Calculated properties

ZnCN2 [I-4m2]
functional: r²SCAN
calculated band gap: 3.26 eV
experimental value: ZnCN2 (I-42d): band gap = 4.32 eV (indirect gap)

Ga8In9Cu18GdO36 [P3m1]
functional: HSE06
calculated band gap: 1.91 eV

Hf16PdZn15O48 [P1]
functional: HSE06
calculated band gap: 2.83 eV

Bi2Sr5Te2 [Cmce]
functional: HSE06
calculated band gap: 1.36 eV

Ta4SrO11 [P6322]
functional: HSE06
calculated band gap: 5.10 eV

UO3 [Pm-3m]
functional: HSE06
calculated band gap: 3.24 eV
experimental value: band gap = 2.17 eV (experimental value quoted from Idriss)

V2Al3Y3O12 [Ia-3d]
functional: HSE06
calculated band gap: 3.23 eV

IrMg2Sr [Cmcm]
functional: r²SCAN
calculated band gap: 0.00 eV

Ag2S [P212121]
functional: r²SCAN
calculated band gap: 0.41 eV
experimental value: Ag2S (α): band gap = 0.9 eV (bulk, approximate)

Rb2MgSiTe2Se2 [Fmm2]
functional: QSGW
calculated band gap: 3.90 eV

epsilon-CoSi
functional: HSE06
calculated band gap: 0.00 eV

MgCu2GeSe4 [I-42m]
functional: r²SCAN+rVV10
calculated band gap: 0.49 eV

RhGa3O6 [P21/c]
functional: HSE06
calculated band gap: 3.37 eV

WBi2O6 [P321]
functional: r²SCAN
calculated band gap: 2.32 eV

BiBa2RbO [P4/mmm]
functional: HSE06
calculated band gap: 0.52 eV

InNaTe2 [R-3m]
functional: HSE06
calculated band gap: 0.53 eV

Zn3MgAs3 [Imm2]
functional: r²SCAN
calculated band gap: 0.00 eV

AgCd4ScB4F28 [P-1]
functional: HSEsol
calculated band gap: 2.06 eV

Be7HgTe8 [C2]
functional: G0W0 with spin-orbit coupling
calculated band gap: 2.66 eV

ordered GeSe0.5S0.5 [P21/m]
functional: optB86b-vdW
calculated band gap: 0.92 eV
experimental value: GeSe0.5S0.5 (alloy, Pnma): band gap = 1.28 eV (optical absorption)

Al4In4NiMgF30 [P-1]
functional: r²SCAN+rVV10
calculated band gap: 2.09 eV

ZnGaAsTe [Pmn21]
functional: DD-r²SCANH with spin-orbit coupling
calculated band gap: 1.41 eV

PaS2I [Cmcm]
functional: HSE06
calculated band gap: 0.77 eV

Be8Ge8BiP15 [P1]
functional: evGW0
calculated band gap: 1.58 eV